Q: What does rev-vdW-DF2 give for Sn₂CdGeSeSTe₂ (Pm) (superlattice, 1/1 stacking)?
A: The volume is 27.7 Å³/atom.

Q: What does MACE-MPA-0 (machine-learned potential) give for SrGeO3 (Pm-3m)?
A: The volume is 11.4 Å³/atom.
Experiment gives SrGeO3 (C2/c) a volume of 15.91 Å³/atom (293 K, diffraction).

Task: estimate the PBEsol result for ordered Hf₁.₅Zr₁.₅N (R32) (superlattice, 1/1 stacking).
Answer: volume 17.3 Å³/atom

Task: estimate the PET-OMat-S (machine-learned potential) result for TiIr₂Cu (P4/mmm).
Answer: volume 14.0 Å³/atom

Task: estimate the vdW-DF3-opt2 result for Ti₂ON (P-62m) (superlattice, 1/1 stacking).
Answer: volume 10.4 Å³/atom

Task: estimate the r²SCAN result for Y₂AuPb (P2₁/m).
Answer: volume 26.6 Å³/atom

Q: What does PBEsol give for Be₈CoIrAl₂ (P-4m2) (superlattice, 2/2 stacking)?
A: The volume is 9.1 Å³/atom.

Task: estimate the r²SCAN+D3(BJ) result for CaCu₂Sn₂ (C2/m).
Answer: volume 20.7 Å³/atom

Task: estimate the r²SCAN result for ScNiAl2 (Cmcm).
Answer: volume 15.8 Å³/atom

Q: What does r²SCAN give for PdPt₂NiSiGe (P3m1) (superlattice, 2/2 stacking)?
A: The volume is 14.7 Å³/atom.

Q: What does r²SCAN give for ZrTiIr4Cu2 (P4/mmm) (2 + 2 superlattice)?
A: The volume is 14.4 Å³/atom.

Q: What does PET-MAD-S 1.6 (machine-learned potential) give for ZnSnGePAs (P1)?
A: The volume is 21.9 Å³/atom.

Task: estimate the r²SCAN result for CsAlAsH (P3m1).
Answer: volume 24.8 Å³/atom

Task: estimate the r²SCAN result for Ti10VCr (P-62m) (2 + 2 superlattice).
Answer: volume 16.9 Å³/atom

Task: estimate the SOGGA result for AgIn₃Sb₂Se₂ (P-4m2).
Answer: volume 30.5 Å³/atom

Task: estimate the PET-OMat-S (machine-learned potential) result for TaNi3AlGa (Pmmm) (1 + 1 superlattice).
Answer: volume 12.8 Å³/atom

Q: What does PBEsol give for Ni₂PdPtSi₂ (P4mm) (superlattice, 1/1 stacking)?
A: The volume is 12.5 Å³/atom.

Q: What does PET-OMat-S (machine-learned potential) give for Cu4Ge2TeSSe4 (Cm) (1 + 1 superlattice)?
A: The volume is 22.5 Å³/atom.

Task: estimate the r²SCAN result for Ag₅Sn (Cmmm).
Answer: volume 18.3 Å³/atom

Task: estimate the PET-OMat-S (machine-learned potential) result for Li4ReWS6 (R32) (2 + 2 superlattice).
Answer: volume 15.1 Å³/atom

Task: estimate the r²SCAN result for Ba2CuAgSb2 (P-3m1) (2 + 2 superlattice).
Answer: volume 30.6 Å³/atom

Q: What does HSE06 give for Cd₂ScN (R-3m)?
A: The volume is 18.7 Å³/atom.

Q: What does HSE06 give for BaSrOTe (P4/nmm) (superlattice, 1/1 stacking)?
A: The volume is 29.7 Å³/atom.

Q: What does r²SCAN+SOC give for Pd6SeS (Amm2) (1 + 1 superlattice)?
A: The volume is 16.3 Å³/atom.